Simulation summary

| Compound | Symmetry | System | Method | Remark | Result | observed |
|---|---|---|---|---|---|---|
| WMo2ReS8 | Pmm2 | [001] axis strained uniaxially by +1.5% | PBE+D3(BJ) | - | lattice constant a 3.128 Å; lattice parameter b 12.04 Å; c 5.539 Å; volumetric mass density 6.512 g/cm3; average nearest-neighbour interatomic distance 2.395 Å; shortest bond length from W to its first coordination sphere 2.403 Å | - |
| BaGe$_{2}$MgO$_{8}$Sr$_{2}$ | P-3m1, trigonal | at the lattice parameters of BaSr$_{2}$MgSi$_{2}$O$_{8}$ | PBE | without LO-TO splitting | highest-frequency Γ mode without LO–TO splitting 834 cm-1 | - |
| C$_{2}$CsLuO$_{6}$ | C2/c, monoclinic | 5 GPa | MS2 | - | average electron effective mass 1.28 m0 | - |
| Co2Pd2SiGe | Pm | - | PBE | - | volume 13.2 A^3/atom | - |
| high-temperature hexagonal Cl$_{3}$CsCu | - | - | PBEsol | - | magnetic moment 0.20 Bohr magnetons per atom | - |
| HfTi3O8 | P2/m | -1% biaxial strain in the (100) plane | GFN1-xTB (tight binding) | - | calculated bandgap energy 1.48 eV | - |
| TiNbCN | P4/mmm | - | PET-OMat-S (machine-learned potential) | - | volume 10.6 A^3/atom | - |
| Ti4CrN5 | R-3m | - | WC | - | electronic DOS in a window of about ±0.2 eV centered on the Fermi energy 0.434 states/eV per atom; spin polarization ratio near the Fermi energy -1.83 %; maximum local spin moment 1.960 Bohr magnetons | - |
| GeNa$_{6}$Se | P-6m2, hexagonal | - | PBEsol | - | formation enthalpy -0.35 eV/atom | - |
| As$_{2}$In$_{4}$NP | Pm, monoclinic | Pm chemical order, 46% hetero-pairs | PET-OMat-S (machine-learned potential) | - | energy difference ΔE with respect to the Pm arrangement having 62% dissimilar-atom pairs 18.88 meV atom⁻¹ | - |
| HfN$_{3}$Zr$_{2}$ | C2/m, monoclinic | uniaxial [001] strain of -1% | r2SCAN | - | calculated bandgap energy 0.00 eV | - |
| SiSn | P-6m2, hexagonal | - | GFN1-xTB (tight binding) | - | VRH shear modulus G 22.88 GPa; aggregate Young's modulus Y (VRH) 61.82 GPa; elastic stiffness coefficient c$_{11}$ 103.1 GPa; elastic stiffness coefficient c$_{12}$ 54.44 GPa; elastic stiffness coefficient c$_{13}$ 51.04 GPa; elastic stiffness coefficient c$_{33}$ 103.2 GPa | - |
| 1T-FeCl2 | P-3m1 | started as C2/m | PBEsol | - | magnetic moment 1.33 Bohr magnetons per atom | FeCl2 (R-3m): saturation moment per atom 1.467 μB (single crystal, in a saturating field, 4.2 K, saturation magnetisation above the metamagnetic transition) |
| AlCuLa$_{2}$ | P4/mmm, tetragonal | - | MACE-MPA-0 (machine-learned potential) | - | volume 25.7 A^3/atom | - |
| Al$_{2}$GaSb$_{3}$ | I-4m2, tetragonal | - | PBE0 | - | calculated direct band gap 1.904 eV | - |
| Sb$_{3}$ScSe$_{3}$Te$_{3}$ | R3m, rhombohedral | - | rev-vdW-DF2 | - | formation enthalpy -0.51 eV/atom | - |